Computed values

gallium antimonide (GaSb) was studied in LDA, where its volume equals 28.1 Å³ per atom.
Within PET-OMAD-S (machine-learned potential), YRh3C (space group No. 221) (-1.5% uniaxial strain along [111]) (remark: without LO-TO splitting) is found to have a top optical phonon of 379 cm⁻¹.
Within GGA-PBE, Cs2Sn2Br3I3 (space group Pmmm) is found to have a mean electron mass of 0.10 electron masses.
rocksalt scandium mononitride was studied in SCAN (remark: without LO-TO splitting), where its top optical phonon equals 312 cm⁻¹. Measurements on ScN (Fm-3m) find a highest zone-centre phonon of 340.7 cm⁻¹ (film, spectroscopic ellipsometry).